Simulation summary

Formula; Symmetry; System; lab value; Functional; Volume in LDA [Å³ per atom]; Formation energy in LDA [eV per atom]
beryllium aluminate; Fd3̄m, #227; compare: structure; BeAl2O4 (Pnma): volume = 8.12 Å³/atom (298 K, diffraction), formation enthalpy = -2301 kJ/mol (298 K, Kubaschewski's thermochemical tables); DFT (LDA); 7.93; -3.287